Computed values

Within GGA-PBE, CaC2-type barium carbide is found to have an atomic volume of 23.5 Å3/atom.
Sr3HfTi2O9 in P4/mmm (-0.5% biaxial strain in the (100) plane) was studied in GGA-PBEsol, where its computed bandgap energy equals 1.80 eV.
tetragonal lead titanate in No. 99 (under biaxial strain of -1.5% in the (100) plane) was studied in WC (remark: without LO-TO splitting), where its maximum zone-center phonon frequency (no LO-TO splitting) equals 574 1/cm. In the lab, unstrained PbTiO3 (tetragonal, P4mm) shows a highest zone-centre phonon of 794 cm⁻¹ (single crystal, A1(LO3) mode, Raman).
Within HSE06@PBE, Ga1 In1 N2 in No. 166 (at 8 GPa) is found to have a computed minimum direct band gap of 1.930 eV. In experiments on In0.5Ga0.5N (alloy, wurtzite, P63mc), the band gap is 1.75 eV (film, 295 K, optical absorption).
Within GGA-PBE, Co1 Mo1 Ti1 in No. 38 is found to have a net spin moment of 0.09 μB per atom.
Within PET-OMat-S (machine-learned potential), Al1 Au1 S1 Se1 in No. 160 is found to have an atomic volume of 19.0 Å3/atom.
Within GGA-PBEsol, Al1 Nb1 O6 Pb2 in No. 123 (under biaxial strain of +1.2% in the (110) plane) is found to have an atomic volume of 12.3 Å3/atom.
Re1 Ta1 V1 in No. 74 was studied in GGA-PBEsol, where its atomic volume equals 15.3 Å3/atom.
Within GGA-PBE, a sheet of FeSe (remark: doubtful) is found to have a unit-cell parameter a of 3.680 Å, an average nearest-neighbor distance of 2.304 Å and a thickness d from the bottommost to the topmost atom of 2.773 Å.
Within GGA-PBE, Cu1 Fe2 Sn2 in No. 51 is found to have a unit-cell parameter a of 5.227 Å, a cell length b of 4.349 Å and a unit-cell parameter c of 7.222 Å.
Within optB86b-vdW+U, KNaCr2Se4 in C2/m (spins alternating (001) planes) (remark: doubtful: it includes the strain energy of another functional's geometry) is found to have an energy relative to the FM-initialized state of 66.69 meV per Cr atom.
Fe1 Sb1 Te4 in No. 10 (under +3.6% shear between [010] and [001]) was studied in rev-vdW-DF2, where its computed bandgap energy equals 0.00 eV.
Within PET-MAD-S 1.6 (machine-learned potential), As2 Mg1 Tl2 in No. 166 (cell parameters taken from MgAl2As2) (remark: without LO-TO splitting) is found to have a maximum zone-center phonon frequency (no LO-TO splitting) of 278 1/cm.
A two-dimensional (2D) nanosheet of Ga2 S1 Se1 (+1% equibiaxial in-plane strain) was studied in PBE+D3(BJ) (remark: doubtful), where its E_vac − E_CBM equals 4.04 eV.
Fe1 Ni4 Pd2 Pt1 in No. 25 (+1% biaxial strain parallel to (010), zero out-of-plane strain) was studied in EAM (force field), where its strain energy equals 2.617 meV atom⁻¹ and its direction-averaged in-plane stress σ_ip (positive for tension) equals 3.283 GPa.
Within GGA-PBEsol, 39R-SiC in R3m (+1.5% uniaxial strain along [0001]) is found to have an atomic volume of 10.5 Å3/atom. When unstrained SiC (P3m1) is measured, the volume is 10.34 Å³/atom (diffraction).